DFT results

We ran M11 on Hg5ZnS2Te4 in P3m1 (lattice parameters set to Cd5ZnS2Te4 values) and found that its computed bandgap energy is 3.6 eV.
We ran GW (G₀W₀@HSE06) on Cs2NaIrCl6 in P-3m1 and found that its computed bandgap energy is 5.1 eV.
When YRh3Ga2 in P6/mmm is calculated with r2SCAN+SOC, the computed bandgap energy is 0.0 eV.
When zinc blende MgSe (+3% biaxial strain in (001), no Poisson relaxation) is calculated with HSE06, the computed bandgap energy is 3.3 eV. Measurements on unstrained MgSe (zincblende, F-43m) find a band gap of 4.0 eV.
We ran HSE06 on Rb2ThPbS4 in P2/m and found that its computed bandgap energy is 2.6 eV.
We ran HSE12s on Al5C3N in P63mc (-3% biaxial strain in the (10-10) plane) and found that its computed bandgap energy is 1.1 eV. When unstrained Al5C3N (alloy, P63/mmc) is measured, the band gap is 2.2 eV.
When Mn3Zn2Al in Cmmm is calculated with HSE06, the computed bandgap energy is 0.0 eV.
When BaSiP2O8 in C2/m is calculated with optB86b-vdW, the computed bandgap energy is 5.5 eV.
When rock salt ScSe (biaxial ε∥ = -0.75%, (110) plane) is calculated with r2SCAN-L, the computed bandgap energy is 0.0 eV.
We ran HSE12 on Ag3Cd2BiO6 in C2/m (-3% biaxial strain in (010), no Poisson relaxation) and found that its computed bandgap energy is 1.4 eV.
When NbAl2 in P6/mmm is calculated with vdW-DF3-opt2, the computed bandgap energy is 0.0 eV.
We ran GW (G₀W₀@r2SCAN) on Cd3Sc3As3Se2S in Cm and found that its computed bandgap energy is 2.3 eV.